First-principles data

* cubic ZrCo$_2$ (Fd$\bar{3}$m), +1% equibiaxial strain in (001): EAM (force field) volume 14 A^3/atom [experiment: unstrained ZrCo2 (Fd-3m): volume = 13.89 Å³/atom (diffraction)]
* rock-salt YTe (Fm$\bar{3}$m): WC volume 28 A^3/atom [experiment: volume = 28.57 Å³/atom (diffraction)]
* tetragonal AgO (P4$_2$/mmc): PBEsol volume 14 A^3/atom [experiment: AgO (C2/c): volume = 13.33 Å³/atom (diffraction)]
* hexagonal WPBr (P$\bar{6}$m2): rev-vdW-DF2 volume 18 A^3/atom
* vacancy-ordered double perovskite Rb2TiCl6 (Fm-3m): PET-MAD-S 1.6 (machine-learned potential) volume 28 A^3/atom [experiment: volume = 27.13 Å³/atom (diffraction)]
* tetragonal Ca$_2$BiTaO$_6$ (P4/mmm): r2SCAN volume 15 A^3/atom
* Pb2GeSiO8 (Cmm2), +1% biaxial strain in the (010) plane: PBEsol volume 11 A^3/atom
* cubic Li$_3$SbS$_4$ (I$\bar{4}$3m): r2SCAN volume 20 A^3/atom
* monoclinic Ni$_3$In$_2$Bi$_2$ (C2/m), +1.2% equibiaxial strain in (010): PBEsol volume 19 A^3/atom
* CuAu-ordered GaInP2 (P-4m2): PBE+D3(BJ) volume 23 A^3/atom
* 2H-Ge: GFN1-xTB (tight binding) volume 24 A^3/atom [experiment: Ge (Fd-3m): volume = 22.64 Å³/atom (298 K, diffraction)]
* rhombohedral Ge$_2$S$_3$Te (R$\bar{3}$m): PBE volume 23 A^3/atom
* monoclinic GeSiO$_4$ (Cm), -1% equibiaxial strain in (100): PBE volume 19 A^3/atom
* MgPbSe2 (R3m): MACE-MPA-0 (machine-learned potential) volume 33 A^3/atom
* Sr3FeIr2O9 (Cmcm): PBE+U volume 13 A^3/atom
* tetragonal Ba$_2$ZrSnO$_6$ (P4/mmm): revPBE volume 15 A^3/atom
* tetragonal SmRuSi (P4/nmm): PBEsol volume 20 A^3/atom [experiment: volume = 19.50 Å³/atom (diffraction)]
* Ag2IBr (P4/mmm): LAK volume 29 A^3/atom
* hcp In: MACE-MPA-0 (machine-learned potential) volume 27 A^3/atom [experiment: In (I4/mmm): volume = 26.02 Å³/atom (diffraction)]
* monoclinic Sb$_4$SeTe$_5$ (Cm), pressurized to 4 GPa: r²SCAN+D3(BJ) volume 29 A^3/atom
* ScPtAgGa (F-43m): PBEsol volume 16 A^3/atom
* double perovskite MgLa$_2$TiO$_6$, pressurized to 12 GPa: PBE volume 12 A^3/atom [experiment: MgLa2TiO6 (P21/c) at ambient pressure: volume = 12.10 Å³/atom (diffraction)]
* hexagonal Be (P6$_3$/mmc): PET-OMAD-S (machine-learned potential) volume 8 A^3/atom [experiment: volume = 8.11 Å³/atom (diffraction)]
* thortveitite-type Ca$_2$As$_2$O$_7$: PET-OMat-S+D3(BJ) (machine-learned potential) volume 15 A^3/atom